How well do first-principles methods describe RbZn2(BO3)Br2 (R32)?

Band gap: measured: 5.79 eV (optical gap, UV absorption edge) | calculated: r²SCAN 4.30 eV; PBEsol 3.74 eV; r2SCAN+D4 4.32 eV; HSE06 5.37 eV; PBEsol+U 3.94 eV; LDA 3.76 eV; SCAN 4.26 eV; HSE06@PBE 5.31 eV; DD-r2SCANH with spin-orbit coupling 7.28 eV; GW (G₀W₀@r2SCAN) 6.76 eV; PBE 3.62 eV; PBEsol0 5.98 eV; AM05 4.03 eV; PBEsol+D3 3.69 eV
Lattice constant a: measured: 4.982 Å (single crystal, 293 K, single-crystal X-ray diffraction) | calculated: HSE06 4.994 Å; r²SCAN 4.986 Å
Lattice constant c: measured: 29.2 Å (single crystal, 293 K, single-crystal X-ray diffraction) | calculated: HSE06 29.8 Å; r²SCAN 29.46 Å